DFT results

CaGeO3 perovskite (Pnma), -0.75% biaxial strain in the (100) plane by PET-MAD-S 1.6 (machine-learned potential) → average volume per atom 10.3 Å3/atom; vs observed: unstrained CaGeO3 (Pnma): volume = 10.32 Å³/atom (diffraction)
PdSe2 (palladium diselenide) (Pbca), +2% uniaxial strain along [100] by rev-vdW-DF2 → average volume per atom 20.6 Å3/atom; vs observed: unstrained PdSe2 (Pbca): volume = 21.20 Å³/atom (diffraction)
SnS2 (tin(IV) sulfide) (I4/mcm) by GGA-PBEsol → average volume per atom 21.7 Å3/atom
ordered Sn0.75Si0.25O2 (P-4m2), at 2.5 GPa by GGA-PBEsol (remark: without LO-TO splitting) → ω_max(Γ) 843 cm^-1
AgBiF4 (I41/amd), +2.4% biaxial strain in the (001) plane, other dimensions held by r²SCAN (remark: without LO-TO splitting) → ω_max(Γ) 402 cm^-1
CoCu2SiSe4 (I-42m) by r²SCAN (remark: not the ground state) → density 5.300 g/cc, mean nearest-neighbour (NN) spacing 2.348 angstrom, lattice parameter a 5.495 angstrom, c 11.00 angstrom, average of the 4 shortest interatomic distances from the Co site 2.429 angstrom; vs observed: CoCu2SiSe4 (orthorhombic, Pmn21): density = 5.32 g/cm³ (calculated from X-ray cell)
ordered Na0.8K0.2H (R-3m) by GGA-PBEsol (remark: without LO-TO splitting) → ω_max(Γ) 884 cm^-1
Ge4Lu2Mn3Ni (C222) by MACE-MPA-0 (machine-learned potential) → average volume per atom 16.2 Å3/atom
Sr3N2 (strontium nitride) (C2/m) by HSE → calculated E_g^dir 1.712 eV
AlIrO4 (Cmmm) by WC → E_f -1.72 eV atom⁻¹
Ag2AuZn (P4/mmm), on the lattice of AuCu2Zn by r²SCAN → near-Fermi-level density of states (DOS, window half-width ≈ 0.2 eV) 0.247 states/eV per atom, average v_F 10.96 10⁵ m/s, orientationally averaged unscreened plasma frequency 8.818 eV, in-plane Drude plasma frequency 9.057 eV, intraband plasma frequency ω_p (E ∥ c) 8.318 eV, mean ρ_0 × λ over crystal directions 8.339 10⁻¹⁶ Ω m²
Ta2CuAl (I4/mmm) by MS-B86bl → E_f -0.10 eV atom⁻¹
AgCu3O2 (P2), on the lattice of InCu3O2 by GGA-PBEsol → lowest zone-centre optic mode frequency (negative when imaginary) 28.74 cm^-1
K2PtS2 (Cmc21) by r²SCAN → calculated E_g^dir 2.011 eV
Hf3N4Ta (Pmm2), +2.25% uniaxial strain along [100] by r2SCAN+D3(BJ)-ATM → average volume per atom 11.4 Å3/atom
ordered BaSe0.5Te0.5 (P4/mmm) by r2SCANh → calculated E_g^dir 2.624 eV
In4Ni4Bi3Sb (P-43m) by LDA → near-Fermi-level density of states (DOS, window half-width ≈ 0.4 eV) 0.463 states/eV per atom
CHf3N3Zr (I4mm) by PET-OMat-S (machine-learned potential) → bulk elastic modulus 245 GPa
OsTi3 (Immm) by SCAN+rVV10 → near-Fermi-level density of states (DOS, window half-width ≈ 0.2 eV) 1.008 states/eV per atom, average v_F 2.801 10⁵ m/s
Sc3CoAl3Ge2 (P-62m), +1.5% biaxial strain in the (10-10) plane by LDA → near-Fermi-level density of states (DOS, window half-width ≈ 0.2 eV) 0.326 states/eV per atom, elastic strain energy 5.598 meV/atom, mean in-plane normal stress in the tension-positive convention 3.588 GPa
CrFeCoSi (F-43m) by GGA-PBEsol → average volume per atom 10.8 Å3/atom
AgBa2Sr (P4mm) by GGA-PBEsol → resistivity ρ at 300 K 61.4 micro-ohm cm
CdInNSc2 (P4/mmm) by MACE-MPA-0 (machine-learned potential) → lowest zone-centre optic mode frequency (negative when imaginary) 81.77 cm^-1
GeAl2O4 (Ama2) by AM05 (remark: doubtful: it includes the strain energy of another functional's geometry) → E_f -2.36 eV atom⁻¹
AsIn4NP2 (R3m) by HSE → Debye temperature from elastic constants 281.4 K
CdHgZn2Se4 (P3m1), at 6 GPa by Stillinger-Weber (force field) → lowest zone-centre optic mode frequency (negative when imaginary) 44.31 cm^-1
V2S5 (divanadium pentasulfide) (P21/m), +0.5% biaxial strain in the (001) plane by r2SCAN+D3(BJ) → calculated energy band gap 0.00 eV
Ga5P4Sb (I-4m2) by GGA-PBEsol → E_f -0.31 eV atom⁻¹
Ga2Na2OSe3 (C2), -1% uniaxial strain along [010] by GGA-PBEsol → elastic strain energy 0.283 meV/atom, uniaxial stress σ (positive in tension) -0.401 GPa
LiGaSeS (I212121), -1.5% biaxial strain in the (001) plane by r²SCAN → low-frequency dielectric constant 7.7
Al2CuNi (R3m) by r²SCAN → average volume per atom 13.1 Å3/atom
AsCa2Cs2Sb (P4mm) by WC → calculated E_g^dir 1.518 eV